First-principles data

According to vdW-DF-cx, Hf$_{5}$SiN$_{8}$ (R$\bar{3}$m, no. 166) has a computed bandgap energy of 1.0 eV. According to SCAN, delta-TaN (Fm-3m) has a mean carrier speed at the Fermi energy of 10.66 10⁵ m/s. According to PBEsol, FeMnB$_{2}$ (I$\bar{4}$m2, no. 119) has a heat of formation of -0.5 eV/atom. Experimentally, unstrained BiFeO3 (R3c) has a = 5.564, c = 13.835 Å (296 K, diffraction). Experimentally, unstrained BiFeO3 (perovskite, R3c) has a density of 8.331 g/cm³ (from unit-cell volume). At the PBEsol level, rhombohedral BiFeO3 (R3c) (+2.4% biaxial strain in the (0001) plane) shows a lattice parameter a of 5.677 angstrom, a unit-cell parameter c of 13.40 angstrom, a calculated density of 8.335 g cm⁻³, an average nearest-neighbor distance of 2.025 angstrom, a minimum distance from Fe to its nearest neighbors of 1.954 angstrom and a longest Fe–X distance (X = first-shell neighbor) of 2.140 angstrom. At the PBE+D3(BJ) level, W2Se3S (Cm) shows an atomic volume of 19 Å3/atom. At the PBEsol level, VTa$_{2}$NbO$_{8}$ (Cmmm, no. 65) (-1% equibiaxial strain in (010)) shows a magnetic moment per atom of 0.3 μB/atom. In the lab, unstrained Sn (I4/mmm) shows a = 3.182, c = 5.831 Å (diffraction). In the lab, unstrained Sn (white, I41/amd) shows a density of 7298 kg/m³ (293 K). According to r2SCAN, bct Sn (I4/mmm) (-1.2% biaxial strain in the (110) plane) has a lattice parameter a of 3.534 angstrom, a unit-cell parameter c of 4.325 angstrom, a calculated density of 7.300 g cm⁻³, an average nearest-neighbor distance of 3.280 angstrom, a minimum distance from Sn to its nearest neighbors of 3.280 angstrom and a longest Sn–X distance (X = first-shell neighbor) of 3.534 angstrom. According to rigid-ion Morse (force field), Cu2ScAlO4 (P-6m2) (+3% biaxial strain in the (11-20) plane, other dimensions held) has an E$_{strained}$ − E$_{unstrained}$ of 27.97 meV/atom and a half-trace of the in-plane stress tensor (compression negative) of 11.87 GPa. At the PBEsol level, Rb4NCl (C2/m) shows an atomic volume of 46 Å3/atom. At the EAM (force field) level, WTaAl$_{2}$ (P3m1, no. 156) (remark: without LO-TO splitting) shows a highest phonon wavenumber at q = 0 (without LO–TO splitting) of 244 cm^-1. According to PBE, GeCSi$_{6}$ (Pm, no. 6) (-4.5% biaxial strain in (001), no Poisson relaxation) (remark: doubtful) has an E$_{strained}$ − E$_{unstrained}$ of 59.04 meV/atom. According to LDA, Ba$_{2}$CuWO$_{6}$ (Fm$\bar{3}$m, no. 225) (shear strain of +2.4% between the [110] and [001] directions) has a magnetic moment per atom of 0.0 μB/atom. According to HSE06@PBE, NaKTa$_{2}$O$_{6}$ (R3, no. 146) (under an applied pressure of 2 GPa) has a computed minimum vertical band gap of 4.138 eV. At the HSE06@PBE level, Ca$_{2}$GaTaO$_{6}$ (I4/m, no. 87) shows a computed minimum vertical band gap of 6.194 eV. At the PBEsol level, Hf$_{3}$N$_{2}$ (R3m, no. 160) (-1.6% equibiaxial strain in (10$\bar{1}$0)) shows an atomic volume of 13 Å3/atom. According to r2SCAN, Ge$_{6}$SeTe$_{5}$ (Cm, no. 8) (-2% equibiaxial strain in (001)) has a longest Ge–X distance (X = first-shell neighbor) of 3.272 angstrom and an out-of-plane strain ε$_{⊥}$ for the (001) orientation of 1.961 %.